Task: estimate the DFT (PBEsol) result for K₂ScBO₄ in I4̄, No. 82.
Answer: lowest optical phonon frequency at Γ (imaginary shown as negative) 45.32 cm⁻¹

Task: estimate the optB88-vdW result for Lu3YO in Pm-3m (at 0.5 GPa).
Answer: electronic DOS in a window of about ±0.2 eV centered on the Fermi energy 1.170 states/eV per atom

Q: What does SOGGA give for Zn2HgSe2Te in Cm (remark: without LO-TO splitting)?
A: The highest Γ-point phonon frequency is 212 cm⁻¹.

Q: What does PET-OMat-S (machine-learned potential) give for Y₂Zn₂NiPtGe₄ in C222, No. 21?
A: The transverse sound velocity vt of the polycrystalline aggregate is 2.234 km s⁻¹ and the ΘD (elastic) is 285.7 K.

Q: What does DFT (r2SCAN) give for Sn3Ge8Si in P3m1 (+6.75% shear strain between [11-20] and [0001])?
A: The mean distance to the closest neighbouring atom is 2.491 Å, the shortest Sn nearest-neighbour distance is 2.572 Å and the largest Sn–ligand distance in the first coordination shell is 2.664 Å.

Task: estimate the PET-MAD-S 1.6 (machine-learned potential) result for ordered Ga₀.₂Al₀.₈P in Imm2, No. 44.
Answer: ΘD (elastic) 509.6 K

Task: estimate the DFT (PBEsol) result for Pt₂ZnCu₅ in I4/mmm, No. 139.
Answer: lowest optical phonon frequency at Γ (imaginary shown as negative) 76.31 cm⁻¹, phonon-limited in-plane resistivity ρab at room temperature 3.378 μΩ-cm, phonon-induced electrical resistivity in the c direction at room temperature 4.227 μΩ-cm, electron-phonon mass enhancement parameter λ 0.101 and electron mean free path at room temperature 37.03 nm

Task: estimate the DFT-LDA result for BaSrPtO₃ in C2/m, No. 12 (remark: doubtful: it includes the strain energy of another functional's geometry).
Answer: heat of formation -2.36 eV per atom

Task: estimate the DFT (r2SCAN) result for CaAlF6 in Fm-3m (+0.75% uniaxial strain along [111]).
Answer: a 8.074 Å, density 2.285 g/cm^3, mean distance to the closest neighbouring atom 1.849 Å, shortest Ca nearest-neighbour distance 2.245 Å, largest Ca–ligand distance in the first coordination shell 2.245 Å and average lateral strain -0.337 %

Q: What does DFT-LDA give for Ba₃Ga₂WO₉ in P3̄m1, No. 164 (remark: doubtful)?
A: The CBM effective mass is 1.42 m0.

Task: estimate the DFT (PBEsol) result for Pb5Se7 in C2/m (on the lattice of Sn5Se7) (remark: without LO-TO splitting).
Answer: highest Γ-point phonon frequency 170 cm⁻¹

Task: estimate the r²SCAN+rVV10 result for cubic boron arsenide in F4̄3m, No. 216.
Answer: atomic volume 13.6 A^3/atom
As measured, it has a volume of 13.63 Å³/atom (diffraction).